Computed values

## YNi2P2 (space group I4/mmm)
GGA-PBEsol results
density of states within about 0.2 eV of the Fermi level: 0.299 states/eV per atom
Drude plasma energy (mean over directions): 4.198 eV
Drude plasma energy (in the basal plane): 4.007 eV
Drude plasma energy (along c): 4.557 eV
resistivity times mean free path, ρλ (mean over directions): 15.16 10⁻¹⁶ Ω m²
resistivity times mean free path, ρλ (in the basal plane): 16.93 10⁻¹⁶ Ω m²

## Fe3Co2 (space group C2/m), under biaxial strain of -1% in the (010) plane
PET-OMat-S (machine-learned potential) results
volume: 11.4 Å³ per atom

## ScNbO4 (space group P21)
MACE-MPA-0 (machine-learned potential) results
volume: 11.3 Å³ per atom

## CsH2AsO4 (space group P21)
GGA-PBE results
static permittivity: 6.6
experimental value: CsH2AsO4 (I-42d): static permittivity = 29 (single crystal, along c, unclamped)

## Nb2Si3C5 (space group R3m)
r²SCAN results
density of states within about 0.2 eV of the Fermi level: 0.198 states/eV per atom

## low cristobalite (SiO2), at a pressure of 12 GPa
GGA-PBEsol results
volume: 10.4 Å³ per atom
experimental value: SiO2 (P41212) at ambient pressure: volume = 14.27 Å³/atom (296 K, diffraction)

## BaLi2Se2 (space group I4/mmm)
WC results
bulk modulus: 42 GPa

## FeZn3C4 (space group Immm), at a pressure of 4 GPa
GGA-PBEsol results
longest distance from Zn to its first shell of neighbours: 2.812 Å
change in volume: -2.346 %

## ZrHfO4 (space group I-4m2), +1.5% biaxial strain in the (001) plane
GW (G₀W₀@PBE) results
calculated smallest direct gap: 5.976 eV

## Nb2CS (space group P63/mmc), in the Zr2CS lattice
GGA-PBEsol results
mean distance to the nearest neighbour: 2.368 Å
mean distance from the Nb site to its 3 nearest neighbours: 2.245 Å

## YScInN3 (space group Imm2)
GW (G₀W₀@PBE) results
calculated band gap: 2.02 eV

## FeAl2 (space group Pmmm)
GGA-PBE results
density of states within about 0.4 eV of the Fermi level: 0.516 states/eV per atom
largest spin moment on one atom: 1.023 μB

## Cd4S3Se (space group P3m1)
GGA-PBE results
remark: doubtful
mean electronic relative permittivity: 6.605
long-wavelength refractive index (mean over directions): 2.570
experimental value: CdSe0.25S0.75 (alloy, P63mc): refractive index = 2.32 (film, transmission)

## NbSbBr (space group R3m)
optB88-vdW results
lowest optical phonon at the zone centre (negative if imaginary): 52.79 cm⁻¹

## Ru3Rh (space group R-3m)
GGA-PBEsol results
lattice constant a: 2.664 Å
lattice constant c: 26.15 Å
density: 12.59 g/cm³
mean distance to the nearest neighbour: 2.650 Å

## A15 Zr3Sn (space group Pm-3n)
GGA-PBEsol results
lowest optical phonon at the zone centre (negative if imaginary): 90.80 cm⁻¹

## ZrMoN2 (space group P-6m2)
r²SCAN results
volume: 11.0 Å³ per atom

## TiNbRu2 (space group Fm-3m)
r²SCAN results
lowest optical phonon at the zone centre (negative if imaginary): 181.5 cm⁻¹

## SnSi7 (space group Pm)
GGA-PBEsol results
remark: doubtful: it includes the strain energy of another functional's geometry
energy of formation: 0.06 eV per atom

## WS2 (space group P63/mmc), +1.5% uniaxial strain along [1-100]
PBE+D3(BJ) results
calculated smallest direct gap: 1.750 eV
experimental value: WS2 (P63/mmc): smallest direct gap = 1.97 eV (roughly, as the A exciton's energy, at an unstated temperature, by spectroscopic ellipsometry, on exfoliated multilayer flakes)

## Ti3IrSi4 (space group Pm)
GGA-PBEsol results
energy of formation: -0.71 eV per atom

## MgCdSSe (space group R3m)
GGA-PBEsol results
calculated smallest direct gap: 1.588 eV

## Cd2HgSe3 (space group Imm2)
WC results
volume: 28.1 Å³ per atom

## LiBiO2 (space group P4mm)
revPBE+D3(BJ) results
remark: doubtful: the cell is unstable against strain in DFT
elastic constant C11: 119.7 GPa
elastic constant C12: 128.9 GPa
elastic constant C13: 14.71 GPa
elastic constant C33: 63.95 GPa
elastic constant C44: 9.08 GPa